## monoclinic B2S3 (P2_1/c)
PBE results
remark: it relaxed far from the starting structure
volume: 26.8 Å³/atom
observed: volume 20.04 Å³/atom (diffraction)

## B1 CZr
PET-OMat (a learned potential that was trained on PBE), at its own relaxed structure and not DFT's results
formation energy: -0.86 eV/atom
observed: formation enthalpy -48.5 kcal/mol (298 K)

## InNi2Ti (Fm-3m)
LAK results
lattice constant a: 6.176 Å
observed: a = 6.098 Å (X-ray diffraction)

## B3 AlP
r2SCAN+rVV10 results
isotropic shear modulus: 51.1 GPa
isotropic Young's modulus: 129 GPa
isotropic Poisson's ratio: 0.265
elastic constant C11: 138 GPa
elastic constant C12: 68.8 GPa
elastic constant C13: 68.8 GPa